Calculated properties

| compound | symmetry | system | method | remark | result | measured |
|---|---|---|---|---|---|---|
| tetragonal intermetallic Sc$_{4}$PdIn$_{3}$ | P4/mmm, No. 123 | point defect $\mathrm{W_{Sc}}$ (12-fold site), 25% W | HISS | - | density of electronic states g(E) within roughly 0.4 eV on either side of the Fermi level 0.611 states/eV per atom | - |
| tetragonal intermetallic TiAgAl$_{2}$ | I$\bar{4}$m2, No. 119 | neutral point defect $\mathrm{Ag_{Al}}$ (site 1 of 2), 36-atom cell | v2-sregTM | - | density of electronic states g(E) within roughly 0.4 eV on either side of the Fermi level 0.811 states/eV per atom | - |
| 1T-TiSe2 | P-3m1 | C substituting for Se, 1 in 18 | r2SCAN+D3(BJ) | - | density of electronic states g(E) within roughly 0.4 eV on either side of the Fermi level 0.248 states/eV per atom | - |
| tetragonal intermetallic MoRh$_{8}$ | I4/mmm, No. 139 | - | r²SCAN | - | density of electronic states g(E) within roughly 0.4 eV on either side of the Fermi level 0.965 states/eV per atom | - |
| rhombohedral barium iron oxide (Ba$_{3}$Fe$_{2}$O$_{8}$) | R$\bar{3}$m, No. 166 | - | MS-B86bl | doubtful: the average over energy may be far from the value at the Fermi level itself, and can even change the other way | density of electronic states g(E) within roughly 0.4 eV on either side of the Fermi level 0.470 states/eV per atom | - |
| tetragonal intermetallic Zr$_{4}$Ru$_{5}$Ga | P4/mmm, No. 123 | neutral point defect $\mathrm{V_{Ga}}$, 40-atom cell | SG4 | - | density of electronic states g(E) within roughly 0.4 eV on either side of the Fermi level 0.420 states/eV per atom | - |
| trigonal intermetallic IrPt$_{4}$Ni$_{7}$ | P$\bar{3}$m1, No. 164 | point defect $\mathrm{Co_{Ni}}$ (site 1 of 4), 3.57% Co | GGA-PBEsol | - | density of electronic states g(E) within roughly 0.4 eV on either side of the Fermi level 1.450 states/eV per atom; spin polarisation near the Fermi level -43.80 %; M$_{tot}$ per cell 21.06 μ_B; maximum site-projected spin moment 1.956 μ_B | - |
| triclinic hafnium zirconium palladium arsenide (HfZr$_{2}$Pd$_{4}$As$_{4}$) | P1, No. 1 | neutral point defect $\mathrm{Pd_{Zr}}$ (5-fold site), 33-atom cell | GGA-PBEsol | - | density of electronic states g(E) within roughly 0.4 eV on either side of the Fermi level 0.385 states/eV per atom | - |
| Sc2SbTe | R-3m | neutral Sc vacancy, 28-atom cell | HSE | - | density of electronic states g(E) within roughly 0.4 eV on either side of the Fermi level 0.330 states/eV per atom | - |
| TiTaNb | P3m1 | neutral Ta vacancy, 27-atom cell | HSE | - | density of electronic states g(E) within roughly 0.4 eV on either side of the Fermi level 1.042 states/eV per atom | - |
| tetragonal intermetallic Pd$_{5}$Ag$_{4}$ | I4/mmm, No. 139 | neutral point defect $\mathrm{V_{Ag}}$, 27-atom cell | r2SCAN+rVV10 | - | density of electronic states g(E) within roughly 0.4 eV on either side of the Fermi level 0.657 states/eV per atom | - |
| tetragonal magnesium titanium oxide (MgTi$_{2}$O$_{4}$) | I4$_{1}$/amd, No. 141 | point defect $\mathrm{Cu_{Mg}}$, 1 in 4 | PBEsol+U | doubtful: the cells may differ in a second way, such as a distortion that only some of them made, so their differences needn't come from the stated change | density of electronic states g(E) within roughly 0.4 eV on either side of the Fermi level 0.366 states/eV per atom | - |
| B2 VRu | Pm-3m | - | HSE12 | - | density of electronic states g(E) within roughly 0.4 eV on either side of the Fermi level 1.042 states/eV per atom | - |
| monoclinic zirconium iridium antimonide (Zr$_{10}$IrSb$_{5}$) | C2, No. 5 | point defect $\mathrm{Ta_{Zr}}$ (site 4 of 6), 1 in 20 | BEEF-vdW | - | density of electronic states g(E) within roughly 0.4 eV on either side of the Fermi level 0.804 states/eV per atom | - |
| trigonal Hf$_{3}$S$_{5}$Te | P3m1, No. 156 | - | r2SCAN+D3(BJ) | doubtful | density of electronic states g(E) within roughly 0.4 eV on either side of the Fermi level 0.177 states/eV per atom | - |
| monoclinic ordered Hf$_{0.6}$Zr$_{0.4}$N | Cm, No. 8 | neutral point defect $\mathrm{V_{Zr}}$ (site 1 of 2), 30-atom cell | optB86b-vdW | - | density of electronic states g(E) within roughly 0.4 eV on either side of the Fermi level 0.316 states/eV per atom | - |
| orthorhombic ordered Sn$_{0.5}$Ge$_{0.25}$Si$_{0.25}$ | Ama2, No. 40 | neutral point defect $\mathrm{Ge_{i}}$, 32-atom cell | r²SCAN | - | density of electronic states g(E) within roughly 0.4 eV on either side of the Fermi level 0.150 states/eV per atom | - |
| Ta4InSnC2 | Amm2 | - | GGA-PBEsol | - | density of electronic states g(E) within roughly 0.4 eV on either side of the Fermi level 0.447 states/eV per atom | - |
| HfNb2Si2C5 | Cm | Fe substituting for Nb (site 2 of 2), 1 in 6 | HSE | - | density of electronic states g(E) within roughly 0.4 eV on either side of the Fermi level 0.196 states/eV per atom; spin polarisation near the Fermi level -17.79 %; M$_{tot}$ per cell 4.574 μ_B; maximum site-projected spin moment 3.415 μ_B | - |
| monoclinic NbW$_{3}$Se$_{6}$Te$_{2}$ | Pm, No. 6 | - | DFT-LDA | - | density of electronic states g(E) within roughly 0.4 eV on either side of the Fermi level 0.314 states/eV per atom | - |
| cubic intermetallic Rh$_{7}$Ni | Fm$\bar{3}$m, No. 225 | neutral point defect $\mathrm{V_{Rh}}$ (next to 2 Ni and 10 Rh), 32-atom cell | AM05 | - | density of electronic states g(E) within roughly 0.4 eV on either side of the Fermi level 1.523 states/eV per atom; spin polarisation near the Fermi level -1.04 %; maximum site-projected spin moment 0.666 μ_B | - |
| Ni2Mo3O8 | P63mc | - | GGA-PBEsol | doubtful: a label or description may not fit the structure that was computed | density of electronic states g(E) within roughly 0.4 eV on either side of the Fermi level 0.412 states/eV per atom; spin polarisation near the Fermi level -36.17 %; maximum site-projected spin moment 1.457 μ_B | ordered moment = 1.1 μB (hexagonal, polar honeycomb M2Mo3O8 type, single crystal, for Ni, 2 K, single-crystal neutron diffraction) |
| tetragonal intermetallic WRhPtNi | I$\bar{4}$m2, No. 119 | neutral point defect $\mathrm{V_{Ni}}$, 32-atom cell | GGA-PBEsol | - | density of electronic states g(E) within roughly 0.4 eV on either side of the Fermi level 0.712 states/eV per atom | - |
| Sc4Ge2N | I4/mmm | - | HSE12s | - | density of electronic states g(E) within roughly 0.4 eV on either side of the Fermi level 0.586 states/eV per atom | - |